Simulation summary

At the DFT-r2SCAN level, Sr₃Al₅ in P6₃/mmc, no. 194 shows a single-crystal elastic constant C11 of 90.6 GPa, a single-crystal elastic constant C12 of 17.4 GPa, a single-crystal elastic constant C13 of 22.2 GPa, a single-crystal elastic constant C33 of 79.4 GPa and a single-crystal elastic constant C44 of 25.5 GPa.

According to r²SCAN+rVV10, Pt₂Te₃Se in C2/m, no. 12 has a single-crystal elastic constant C11 of 86.2 GPa, a single-crystal elastic constant C12 of 24.2 GPa, a single-crystal elastic constant C13 of 45.0 GPa, a single-crystal elastic constant C22 of 168 GPa, a single-crystal elastic constant C23 of 65.9 GPa and a single-crystal elastic constant C33 of 102 GPa.

At the r²SCAN+rVV10 level, Li(NH3)B3H8 in Cc shows a single-crystal elastic constant C44 of 5.5 GPa, a single-crystal elastic constant C55 of 4.2 GPa, a single-crystal elastic constant C66 of 3.1 GPa, a single-crystal elastic constant C15 of 0.8 GPa, a single-crystal elastic constant C25 of 0.0 GPa and a single-crystal elastic constant C35 of -2.1 GPa.

According to DFT-r2SCAN, Rb3AuPb4 in Pmmn has a single-crystal elastic constant C44 of 5.1 GPa, a single-crystal elastic constant C55 of 5.2 GPa and a single-crystal elastic constant C66 of 5.5 GPa.

At the r²SCAN+rVV10 level, CuSe₂O₅ in C2/c, no. 15 shows a single-crystal elastic constant C44 of 20.4 GPa, a single-crystal elastic constant C55 of 21.8 GPa, a single-crystal elastic constant C66 of 23.8 GPa, a single-crystal elastic constant C15 of 2.1 GPa, a single-crystal elastic constant C25 of -15.6 GPa and a single-crystal elastic constant C35 of -4.0 GPa.

According to DFT-r2SCAN, LaB₆ in Pm3̄m, no. 221 has a single-crystal elastic constant C11 of 493 GPa, a single-crystal elastic constant C12 of 24.6 GPa and a single-crystal elastic constant C44 of 97.9 GPa. As measured, LaB6 (Pm-3m) has a C11 of 453.3 GPa (single crystal, 300 K, sound velocity), a C12 of 18.2 GPa (single crystal, 300 K, sound velocity) and a C44 of 90.1 GPa (single crystal, 300 K, sound velocity).

According to DFT-r2SCAN, Ag₂As₂O₇ in C2/c, no. 15 has a single-crystal elastic constant C11 of 50.5 GPa, a single-crystal elastic constant C12 of 38.3 GPa, a single-crystal elastic constant C13 of 39.6 GPa, a single-crystal elastic constant C22 of 129 GPa, a single-crystal elastic constant C23 of 63.2 GPa and a single-crystal elastic constant C33 of 85.4 GPa.

At the DFT-r2SCAN level, B2 TiCo in Pm3̄m, no. 221 shows a single-crystal elastic constant C11 of 277 GPa, a single-crystal elastic constant C12 of 102 GPa and a single-crystal elastic constant C44 of 91.5 GPa. Experimentally, it has a C11 of 203 GPa (rectangular parallelepiped resonance), a C12 of 129 GPa (rectangular parallelepiped resonance) and a C44 of 68 GPa (rectangular parallelepiped resonance).

According to DFT-r2SCAN, MoNiIr₂ in Pmmn, no. 59 has a single-crystal elastic constant C44 of 132 GPa, a single-crystal elastic constant C55 of 117 GPa and a single-crystal elastic constant C66 of 117 GPa.

According to DFT-r2SCAN, Sc2Ni2Al in C2/c has a single-crystal elastic constant C44 of 34.9 GPa, a single-crystal elastic constant C55 of 49.5 GPa, a single-crystal elastic constant C66 of 52.5 GPa, a single-crystal elastic constant C15 of -12.3 GPa, a single-crystal elastic constant C25 of 7.5 GPa and a single-crystal elastic constant C35 of -4.2 GPa.

At the r²SCAN+rVV10 level, MgGa2Te3Se in P1 shows a single-crystal elastic constant C24 of 2.7 GPa, a single-crystal elastic constant C25 of 0.5 GPa, a single-crystal elastic constant C26 of 1.6 GPa, a single-crystal elastic constant C34 of 2.5 GPa, a single-crystal elastic constant C35 of -2.8 GPa and a single-crystal elastic constant C36 of -0.1 GPa.

At the DFT-r2SCAN level, HfMoMn4 in F-43m shows a single-crystal elastic constant C11 of 216 GPa, a single-crystal elastic constant C12 of 56.8 GPa and a single-crystal elastic constant C44 of 85.9 GPa.

According to r²SCAN+rVV10, Ca₂ScZrSb₄ in P2/m, no. 10 has a single-crystal elastic constant C44 of 44.2 GPa, a single-crystal elastic constant C55 of 43.6 GPa, a single-crystal elastic constant C66 of 29.4 GPa, a single-crystal elastic constant C15 of -20.8 GPa, a single-crystal elastic constant C25 of 20.9 GPa and a single-crystal elastic constant C35 of -0.3 GPa.

At the DFT-r2SCAN level, DyRhGe₂ in Immm, no. 71 shows a single-crystal elastic constant C11 of 202 GPa, a single-crystal elastic constant C12 of 58.0 GPa, a single-crystal elastic constant C13 of 102 GPa, a single-crystal elastic constant C22 of 250 GPa, a single-crystal elastic constant C23 of 81.1 GPa and a single-crystal elastic constant C33 of 183 GPa.

At the r²SCAN+rVV10 level, MnV₂Se₄S₂ in R3m, no. 160 shows a single-crystal elastic constant C11 of 130 GPa, a single-crystal elastic constant C12 of 33.8 GPa, a single-crystal elastic constant C13 of 14.6 GPa, a single-crystal elastic constant C33 of 41.9 GPa, a single-crystal elastic constant C44 of 9.5 GPa and a single-crystal elastic constant C14 of 0.8 GPa.

According to DFT-r2SCAN, CaAg₄P₂ in Cmmm, no. 65 has a single-crystal elastic constant C44 of 26.8 GPa, a single-crystal elastic constant C55 of 36.4 GPa and a single-crystal elastic constant C66 of 22.4 GPa.